Formula & Symmetry & measured & Method & Cell volume per atom [Å^3/atom] \\
\hline
ThHf2Fe9 & R-3m & - & r²SCAN & 14.8 \\
Mn2FeO5 & Cmcm & - & r2SCAN+U & 11.0 \\
Mn3GeN & I4/mcm & - & r²SCAN & 12.5 \\
Ba1 Co1 O5 Y2 & Imm2, No. 44 & Ba1 Co1 O5 Y2 (Pnma): volume = 13.78 Å³/atom (diffraction) & r2SCAN+U & 13.8 \\